With GGA-PBEsol, we obtain for a neutral tin-on-zinc antisite in Li2Pd4ZnSn [R-3m] (relative to the pure elements, supercell of 32 atoms) an energy of formation of -0.4 eV. Calculations on a neutral arsenic-site vacancy (6-fold site) in K5SnAs3 [P2_1/c] (relative to the pure elements, supercell of 36 atoms) with GGA-PBEsol yield an energy of formation of 1.5 eV. With MACE-MPA-0 (machine-learned potential), we obtain for a neutral cadmium-site vacancy in spinel cadmium aluminum selenide (relative to the pure elements, supercell of 28 atoms) an energy of formation of 1.9 eV. With SevenNet-l3i5 (machine-learned potential), we obtain for a neutral oxygen interstitial in carbon [Fmmm] (relative to the pure elements, supercell of 48 atoms) (remark: doubtful: it includes the strain energy of another functional's geometry) an energy of formation of 1.7 eV. With PET-MAD-S 1.6 (machine-learned potential), we obtain for a neutral aluminum-site vacancy in IrCoAl4 [P4/mmm] (relative to the pure elements, supercell of 24 atoms) an energy of formation of 2.2 eV. Calculations on a neutral copper-site vacancy in CuInSSe [Pmm2] (relative to the pure elements, supercell of 32 atoms) with PBE+D3 (remark: doubtful: it includes the strain energy of another functional's geometry) yield an energy of formation of 0.3 eV. With vdW-DF-C09, we obtain for a neutral As vacancy in AlBAsSb [R3m] (28-atom cell, from the pure elements) (remark: doubtful: it includes the strain energy of another functional's geometry) an energy of formation of 3.0 eV. With GGA-PBE, we obtain for a neutral nitrogen-site vacancy (site 8 of 8) in SnGe3Si2N8 [Pm] (relative to the pure elements, supercell of 28 atoms) an energy of formation of 2.3 eV. With r²SCAN, we obtain for a neutral Ga vacancy (site 2 of 3) in Ga3Al2As5 [R3m] (40-atom cell, from the pure elements) (remark: doubtful: it includes the strain energy of another functional's geometry) an energy of formation of 4.0 eV. With r²SCAN, we obtain for a neutral lattice vacancy in platinum (relative to the pure elements, supercell of 27 atoms) an energy of formation of 0.6 eV. As measured, Pt (Fm-3m) has a vacancy formation energy of 1.35 eV (by positron annihilation). With GGA-PBEsol, we obtain for a neutral As vacancy (next to 2 B and 2 Ga) in GaAl2B2As5 [Imm2] (50-atom cell, from the pure elements) an energy of formation of 2.6 eV. Calculations on a neutral sulfur-on-selenium antisite in selenium disulphide [C2] (supercell of 24 atoms, under selenium-rich conditions) with r2SCAN+D3(BJ) (remark: doubtful: it includes the strain energy of another functional's geometry) yield an energy of formation of -0.1 eV. Calculations on a neutral gallium-on-aluminum antisite (site 1 of 2) in Ga3AlSb4 [Cm] (relative to the pure elements, supercell of 32 atoms) with AM05 (remark: doubtful: it includes the strain energy of another functional's geometry) yield an energy of formation of -0.1 eV. Calculations on a neutral lanthanum-site vacancy in hexagonal lanthanum trichloride [P6_3/m] (supercell of 24 atoms, under lanthanum-rich conditions) with MACE-MPA-0 (machine-learned potential) yield an energy of formation of 11.9 eV. With GGA-PBEsol, we obtain for a neutral hydrogen interstitial in C49 hafnium digermanide (supercell of 30 atoms, under germanium-rich conditions) an energy of formation of 1.0 eV. Calculations on a neutral nitrogen-site vacancy (next to 3 In and 3 Sc) in Sc3InN4 [R-3m] (relative to the pure elements, supercell of 32 atoms) with RPBE (remark: doubtful: it includes the strain energy of another functional's geometry) yield an energy of formation of 1.5 eV. With r2SCAN+rVV10, we obtain for a neutral sulfur-on-selenium antisite in Sn2SSe [Pmn2_1] (relative to the pure elements, supercell of 32 atoms) an energy of formation of -0.2 eV. With PBE+D3(BJ), we obtain for a neutral Mo vacancy in TaMoSe4 [P-6m2] (under -0.75% of biaxial strain in the (0001) plane, 24-atom cell, from the pure elements) an energy of formation of 5.3 eV. With PBE+D3(BJ), we obtain for a neutral selenium-site vacancy (site 2 of 3) in Sn2SSe3 [P-1] (relative to the pure elements, supercell of 24 atoms) an energy of formation of 1.4 eV. With SevenNet-l3i5+D3(BJ) (machine-learned potential), we obtain for a neutral indium-site vacancy (site 2 of 2) in InGaAlN3 [P3m1] (relative to the pure elements, supercell of 36 atoms) an energy of formation of 5.5 eV. Calculations on a neutral Sn vacancy (next to 1 Ge, 2 Si and 1 Sn) in Sn2GeSi5 [Cm] (32-atom cell, from the pure elements) with PET-OMat-S (machine-learned potential) yield an energy of formation of 1.9 eV. Calculations on a neutral magnesium-on-zinc antisite (site 2 of 3) in MgCd2Zn3O6 [P3m1] (relative to the pure elements, supercell of 36 atoms) with PBE+D4 (remark: doubtful: it includes the strain energy of another functional's geometry) yield an energy of formation of -2.6 eV. With GGA-PBEsol, we obtain for a neutral Ag vacancy (site 1 of 4) in AuAg9In2 [P4/mmm] (24-atom cell, from the pure elements) (remark: doubtful) an energy of formation of 0.8 eV. Calculations on a neutral sulfur-on-molybdenum antisite in 2H-moly disulfide [P6_3/mmc] (in-plane strain: +1% biaxial, plane: (0001), cell size: 24 atoms, μ_Mo at the Mo-rich limit) with DFT-LDA (remark: doubtful: it includes the strain energy of another functional's geometry) yield an energy of formation of 7.3 eV.